SbSeBr (P3m1) | DFT (r2SCAN) | threshold energy for strong absorption (10 per micrometer) 2.072 eV | 589 nm reflectivity 34.77 % | refractive index at a wavelength of 589 nm 3.806 | optical extinction coefficient at a wavelength of 589 nm 0.491 | refractive index at a wavelength of 193 nm 0.894 | optical extinction coefficient at a wavelength of 193 nm 1.821
SrNi2Ge2 (I4/mmm) | rVV10 | calculated E_gap 0.00 eV [lab value: band gap 0 eV (ThCr2Si2 type, a metal, no gap)]
Ni5CdP (P4/mmm) | DFT (PBEsol) | elastic tensor component C33 270.3 GPa | elastic tensor component C44 73.89 GPa | polycrystalline Poisson's ratio ν (Hill average) 0.334 | polycrystalline P-wave velocity 5.715 km s⁻¹ | S-wave velocity of the polycrystalline material 2.853 km s⁻¹ | Debye temperature derived from elastic moduli 416.8 K
Ca4Au2S (P21/m) | DFT (PBEsol) | formation energy from the elements -0.83 eV atom⁻¹
PbNi2Cl6 (P-31m) | hybrid DFT (HSE06) | total magnetic moment per atom 0.44 μ_B/atom
MnB4 (Pnnm), +1.5% uniaxial strain along [100] | r2SCAN+rVV10 | total magnetic moment per atom 0.13 μ_B/atom
In2PdAu3Sn3 (P3m1) | DFT (r2SCAN) | formation energy from the elements -0.19 eV atom⁻¹
TaNb2VO10 (Cm), P = 2 GPa | DFT (r2SCAN) | a-axis lattice constant 7.576 Å | unit-cell parameter b 7.470 Å | unit cell dimension c 6.870 Å | density 5.282 g/cm^3 | average nearest-neighbor distance ⟨dNN⟩ 1.850 Å | shortest bond length from Nb to its first coordination sphere 1.865 Å
Hf2OCl5 (I4/mmm) | DFT (PBEsol) | density of states within about 0.2 eV of the Fermi energy 0.312 states/eV per atom
MgAg2MnO4 (P2/m), under biaxial strain of -2.25% in the (001) plane | hybrid DFT (HSE06) | distance from Ag to its farthest first-shell neighbor 2.096 Å | strain along the (001) plane normal 0.817 %
HgCl (I4/mmm) | r2SCAN+rVV10 | conduction-band effective mass 0.58 m₀
Cs3TeO3F3 (R3) | DFT (PBEsol) | elastic tensor component C33 36.12 GPa | elastic tensor component C44 17.16 GPa | polycrystalline Poisson's ratio ν (Hill average) 0.344 | polycrystalline P-wave velocity 3.061 km s⁻¹ | S-wave velocity of the polycrystalline material 1.491 km s⁻¹ | Debye temperature derived from elastic moduli 180.0 K
C5H3I2N (Fmm2), P = 1 GPa | AK13 | hole effective mass (harmonic mean over directions) 1.326 m₀
La2YScO6 (P-6m2) | MS2 | hole effective mass (harmonic mean over directions) 1.586 m₀
SrAlGeH (P3m1) | DFT (PBEsol) | min. optical phonon freq. at Γ (imag. as negative) 119.4 cm⁻¹
InGaNSb (P3m1), P = 3 GPa | MACE-MPA-0 (machine-learned potential) | V/N 19.8 A^3/atom
CoNiSn6 (R-3) | SevenNet-0 (machine-learned potential) (remark: without LO-TO splitting) | ω_max(Γ) 194 cm⁻¹
Ti3Au3Zn3Al2Ga (P-1), P-1 atomic arrangement with 56% mixed pairs | hybrid DFT (HSE06) (remark: doubtful: it includes the strain energy of another functional's geometry) | formation energy from the elements -0.37 eV atom⁻¹
FeCo3B4 (Pm), -1.5% uniaxial deformation along [010] | DFT (PBEsol) | V/N 7.5 A^3/atom
beta-InSe (P63/mmc), +3.6% shear strain between [1-100] and [11-20] | TM | calculated E_gap 0.74 eV [lab value: unstrained InSe (P63/mmc): band gap 1.28 eV]
NiGeF4 (C2/c), at 3 GPa | optB86b-vdW | calculated E_gap 1.22 eV
eitelite Na2MgC2O6 | rSCAN | conduction-band effective mass 1.22 m₀
LiMgSeH (R-3m) | PBEsol+D3(BJ) | formation energy from the elements -0.77 eV atom⁻¹
Pt7In3 (C2/m), P = 5 GPa | PET-OMat-S (machine-learned potential) | V/N 16.5 A^3/atom